First-principles data

When CuAu2Sb2 (copper gold antimonide) (I4/mmm, #139) is calculated with PET-MAD-S 1.6 (machine-learned potential) (remark: without LO-TO splitting), the highest Γ-point phonon frequency is 183 cm⁻¹.
We ran DFT (PBE) on MnZn3 intermetallic (P4/mmm, #123) (+1.6% biaxial strain parallel to (001)) and found that its mean atomic volume is 14.0 A^3/atom. Experimentally, unstrained MnZn3 (Pm-3m) has a volume of 14.38 Å³/atom (diffraction).
We ran DFT (PBE) on Cu2AlN2I (I-4m2, #119) and found that its formation energy is 0.05 eV atom⁻¹.
We ran r2SCAN meta-GGA on ordered GaAs0.5Sb0.5 (R3m, #160) and found that its electronic density of states near the Fermi level (within about 0.2 eV) is 0.014 states/eV per atom.